Calculated properties

formula & space group & case & method & remark & result & experiment \\
\hline
beta-NbNO & - & - & r2SCAN meta-GGA & - & lattice constant a 4.982 Å; lattice constant b 5.040 Å; lattice constant c 5.196 Å; density 6.348 g/cm³; mean distance to the nearest neighbour 2.008 Å; β of the conventional cell 99.71 ° & a = 4.97, b = 5.033, c = 5.193 Å (298 K, X-ray diffraction, on the paper's own axes) \\
SnZnCu$_2$S$_4$ & P$\bar{4}$2m & biaxially strained by -1.2% in the (001) plane & r2SCAN meta-GGA & - & energy relative to the unstrained cell 1.604 meV/atom; mean in-plane stress, positive in tension -1.106 GPa & - \\
Cd$_3$ZnO$_4$ & Pmmm & - & HSE06 hybrid DFT & - & volume 12.3 Å³ per atom & - \\
antifluorite Li$_2$Te & - & - & DFT (PBEsol) & without LO-TO splitting & highest zone-center phonon frequency 305 cm⁻¹ & - \\
Ca2AsPS6 & R3 & - & r²SCAN+D3(BJ) & - & lowest optical phonon at the zone centre (negative if imaginary) 40.39 cm⁻¹ & - \\
TiZr$_2$Zn$_3$N$_6$ & P31m & - & HSE06+BSE & - & refractive index at 589 nm with excitons 3.130 & - \\
CuSeO3 & P-1 & at 2 GPa & evGW0@r²SCAN & not the ground state & calculated band gap 3.74 eV & CuSeO3 (phase not stated) at ambient pressure: band gap = 3.9 eV \\
SnPb$_3$O$_6$ & R$\bar{3}$ & - & DFT-LDA & - & elastic constant C13 55.58 GPa; elastic constant C33 177.6 GPa; elastic constant C44 56.85 GPa; Poisson's ratio (Hill average) 0.282; longitudinal speed of sound in a polycrystal 4.303 km/s; transverse speed of sound in a polycrystal 2.371 km/s & - \\
SnP3 & Pmm2 & on the lattice of SnAs3 & HSEsol & doubtful & mean Fermi velocity 8.230 10⁵ m/s & - \\
LuC$_8$ & P6/mmm & at the lattice parameters of LaC$_8$ & HSE06 hybrid DFT & - & calculated band gap 0.00 eV & - \\
Cd$_3$SeTe$_2$ & I$\bar{4}$m2 & - & DFT (PBEsol) & - & density 5.780 g/cm³; mean distance to the nearest neighbour 2.734 Å; lattice constant a 4.508 Å; lattice constant c 18.99 Å; mean distance from the Cd site to its 4 nearest neighbours 2.755 Å & - \\
GaLi$_3$ & Fm$\bar{3}$m & - & HSE06 hybrid DFT & without LO-TO splitting & highest zone-center phonon frequency 383 cm⁻¹ & - \\
LiAgLuBiTe4 & P2/m & - & DFT (PBEsol) & - & shear modulus (Hill average) 20.91 GPa; Young's modulus (Hill average) 54.71 GPa; highest zone-centre vibration of the computed cell 196.7 cm⁻¹; energy of mixing from Li2LuBiTe4 and Ag2LuBiTe4 in the P2/m structure -14.33 meV/atom; Poisson's ratio (Hill average) 0.308; longitudinal speed of sound in a polycrystal 3.158 km/s & - \\
La$_2$Zn$_2$GeSn & Amm2 & - & TM & - & density of states within about 0.4 eV of the Fermi level 0.619 states/eV per atom & - \\
BaSb2Al2O7 & R32 & +2.4% uniaxial strain along [11-20], other dimensions held & GLLB-SC & - & calculated smallest direct gap 5.794 eV & - \\
MgCa$_2$F$_6$ & I4/mmm & - & OFR2 & - & formation energy -3.64 eV per atom & - \\
pyrite-type SiN$_2$ & - & uniaxial [110] strain of +0.5% & r2SCAN meta-GGA & - & density 4.240 g/cm³; mean distance to the nearest neighbour 1.613 Å; shortest distance from Si to its first shell of neighbours 1.892 Å; longest distance from Si to its first shell of neighbours 1.899 Å; mean transverse strain -0.051 % & - \\
Ga3Al2Sb5 & R3m & - & HLE16 & - & calculated smallest direct gap 0.354 eV & Al0.4Ga0.6Sb (alloy, F-43m): band gap = 1.16 eV (300 K, cast ingot, p-type 8.6e17 to 2.8e18 cm-3, optical) \\
Ru$_6$GeSi$_2$ & P$\bar{6}$2m & - & WC & - & volume 13.7 Å³ per atom & - \\
Al$_2$Pd & I4/mmm & - & DFT (PBEsol) & - & volume 14.9 Å³ per atom & - \\
ScCoIr2B2 & Cccm & - & HSE06 hybrid DFT & - & volume 11.9 Å³ per atom & - \\
Cd2Zr3O8 & C2/m & -2.4% uniaxial strain along [001], other dimensions held & r2SCAN meta-GGA & - & mean distance to the nearest neighbour 2.086 Å; shortest distance from O to its first shell of neighbours 2.044 Å; longest distance from O to its first shell of neighbours 2.345 Å & - \\
Si7C & Pm & - & GFN1-xTB (tight binding) & - & volume 18.9 Å³ per atom & - \\
RhBr$_3$ & C2/m & - & DFT-LDA & - & volume 24.4 Å³ per atom & - \\
InTi$_2$N & R3m & - & r2SCAN meta-GGA & - & density 6.514 g/cm³; mean distance to the nearest neighbour 2.313 Å; lattice constant a 3.060 Å; lattice constant c 21.18 Å; shortest distance from In to another atom 2.976 Å & InTi2N (P63/mmc): density = 6.54 g/cm³ (theoretical density from lattice parameters) \\
AlAg & I4$_1$/amd & at the lattice parameters of AgIn & HSE06 hybrid DFT & - & density of states within about 0.2 eV of the Fermi level 0.372 states/eV per atom & - \\
VMo$_2$Si$_6$ & C222 & - & DFT (PBEsol) & - & density of states within about 0.2 eV of the Fermi level 0.314 states/eV per atom; shear modulus (Hill average) 164.2 GPa; Young's modulus (Hill average) 390.9 GPa; Poisson's ratio (Hill average) 0.190; longitudinal speed of sound in a polycrystal 8.567 km/s; transverse speed of sound in a polycrystal 5.300 km/s & - \\
NiCo$_2$FeN & P4/mmm & at the lattice parameters of FeCo$_2$PdN & PBEsol+DMFT & - & largest lasting moment of a d shell in the paramagnet 2.372 μB; largest instantaneous moment of a d shell 2.665 μB & - \\
monoclinic V$_6$C$_5$ & C2/m & - & DFT (PBEsol) & - & bulk modulus 255 GPa & - \\
Rh$_3$Cr & Pm$\bar{3}$m & - & r2SCAN meta-GGA & - & formation energy -0.14 eV per atom & - \\
Ga$_3$NPAs & Imm2 & at the lattice parameters of Al$_3$NPAs & PET-OMAD-S (machine-learned potential) & - & lowest optical phonon at the zone centre (negative if imaginary) 72.86 cm⁻¹ & - \\
Rb$_2$TeCl$_6$ & I4/m & - & vdW-DF3-opt1 & - & mean electron effective mass 0.51 electron masses & - \\